Calculated properties

PBEsol run on YSc3AlInN6 [Pmm2], +0.8% uniaxial strain along [100] finished: hole eff. mass (directional harmonic avg.) = 0.451 m0, strain energy E_s = 0.787 meV per atom, uniaxial stress (+ tensile, − compressive) = 2.845 GPa
PBE run on HfWO5 [Pmn21] finished: lowest zone-center optical phonon frequency (negative if imaginary) = -29.69 cm⁻¹
r²SCAN run on Nb2W3C2N3 [P-6m2] finished: length of lattice vector a = 2.932 Å, length of lattice vector c = 14.31 Å, volumetric mass density = 12.52 g/cm^3, avg. NN distance r_NN = 2.183 Å, shortest N–neighbor distance in the first coordination shell = 2.179 Å, maximum first-shell N–neighbour separation r_max = 2.241 Å
LDA run on BaSrHf2O6 [P4/mmm] finished: mean atomic volume = 14 Å³/atom
PBEsol run on Mg4Ta2S9 [P-3c1] (remark: without LO-TO splitting) finished: highest optical phonon frequency at Γ = 414 cm⁻¹
r²SCAN run on TaW₃Mo₂ [Cm] finished: mean atomic volume = 16 Å³/atom
PBE run on Rb₂PdAgF₆ [I4/mmm], uniaxial strain ε = -3% along [001] finished: calculated band gap E_g = 0.0 eV
PBE run on zinc-blende indium antimonide [F4̄3m] finished: mean atomic volume = 36 Å³/atom [experiment: volume = 34.12 Å³/atom (diffraction)]
CHGNet 0.3.0 (machine-learned potential) run on GeSi₂ [P3m1] finished: elastic constant C44 = 5.01 GPa, Poisson's ratio (Voigt–Reuss–Hill average) = 0.417, empirical Vickers hardness estimate = 1.644 GPa, isotropic aggregate V_P = 4.807 km/s, transverse elastic wave velocity in the polycrystal = 1.810 km/s, elastic Debye temperature θ_D = 220.1 K
PBE run on InAlSb₂ [P4̄m2] (remark: doubtful: it includes the strain energy of another functional's geometry) finished: energy difference ΔE with respect to the F4̄3m ordered configuration = -7.292 meV per atom
LDA run on AlN [Fm-3m] finished: static ε_r = 17 [experiment: AlN (wurtzite, P63mc): static permittivity = 8.5 (approximate)]
PBE+D3(BJ) run on Lu₂Bi₂AsCl [P3m1] finished: DOS within ~0.4 eV of E_F = 0.662 states/eV per atom
GW (G0W0@PBE) run on boron nitride [P6̄m2], +1% uniaxial deformation along [112̄0], cell otherwise fixed finished: calculated minimum direct band gap = 5.849 eV [experiment: BN (hexagonal (layered), P63/mmc): smallest direct gap = 6.42 eV (film, 300 K, photocurrent excitation spectroscopy)]
PET-OMAD-S+D3(BJ) (machine-learned potential) run on hafnium titanate [I4̄m2], under 5 GPa finished: mean atomic volume = 12 Å³/atom
SevenNet-0 (machine-learned potential) run on NbGe [Fm3̄m] finished: elastic constant C11 = 283.7 GPa, elastic constant C12 = 70.14 GPa, elastic constant C44 = -4.69 GPa
PBE+D3 run on La₅N₄Sb [C2/m] finished: E_form = -1.2 eV atom⁻¹
PBE run on purple plague (AuAl₂) [Fm3̄m] finished: mean atomic volume = 19 Å³/atom [experiment: volume = 18.00 Å³/atom (diffraction)]
revPBE run on GeSi₅N₈ [Pm], -3% (001) biaxial strain finished: average electron effective mass = 0.75 m0
HSE06 run on Ta₂W₂SSe₇ [P3m1] finished: calculated band gap E_g = 0.0 eV
PBEsol+D3(BJ) run on wurtzite InAs [P63mc], +2% uniaxial strain along [1-100] (remark: without LO-TO splitting) finished: highest optical phonon frequency at Γ = 219 cm⁻¹ [experiment: InAs (P63mc): highest zone-centre phonon = 217.2 cm⁻¹ (nanostructure, 78 K, Raman scattering)]
PBEsol run on Co10Pd5Ni [Pm] finished: magnetic moment per atom = 1.3 Bohr magnetons per atom
PBE run on Zr₂Co₁₂P₇ [P6̄] finished: length of lattice vector a = 8.906 Å, length of lattice vector c = 3.548 Å
PET-OMAD-S (machine-learned potential) run on GeSiO₄ [P2], uniaxial strain ε = -1.5% along [001] finished: mean atomic volume = 13 Å³/atom
SevenNet-l3i5 (machine-learned potential) run on VCo₃Si₄ [R3] finished: elastic constant C44 = 75.34 GPa
PET-OMAD-S (machine-learned potential) run on Ba₃Sn₂ [P4₃2₁2] finished: E_form = -0.7 eV atom⁻¹
r²SCAN run on SrCaTiZrO₆ [F4̄3m] finished: length of lattice vector a = 8.014 Å, volumetric mass density = 4.681 g/cm^3, avg. NN distance r_NN = 2.135 Å
PBEsol run on Sr₂CuSbO₆ [Fm3̄m], uniaxial strain ε = +1% along [001] finished: volumetric mass density = 6.188 g/cm^3, avg. NN distance r_NN = 2.118 Å, shortest Cu–neighbor distance in the first coordination shell = 1.940 Å, maximum first-shell Cu–neighbour separation r_max = 2.000 Å, mean transverse normal strain = -0.406 %
PBEsol run on GaAlAsP [I2₁2₁2₁] finished: isotropic aggregate V_P = 5.941 km/s, transverse elastic wave velocity in the polycrystal = 3.391 km/s, elastic Debye temperature θ_D = 403.5 K
rVV10 run on MgGe₂WO₅ [P3m1] (remark: doubtful) finished: DOS within ~0.2 eV of E_F = 0.331 states/eV per atom
PBE run on ZrWS₈ [P422] finished: volumetric mass density = 4.564 g/cm^3, avg. NN distance r_NN = 2.257 Å, length of lattice vector a = 5.545 Å, length of lattice vector c = 6.290 Å, mean distance d_avg of the 5 nearest atoms from the S site = 2.635 Å
PBE run on V₄AlTe₈ [F4̄3m] finished: DOS within ~0.4 eV of E_F = 0.440 states/eV per atom, spin polarization ratio near the Fermi energy = -14.27 %, highest spin magnetic moment among all atomic sites = 1.277 μB
HSE06@PBE run on Cs₂SnPbCl₃Br₃ [Pm] finished: calculated minimum direct band gap = 1.944 eV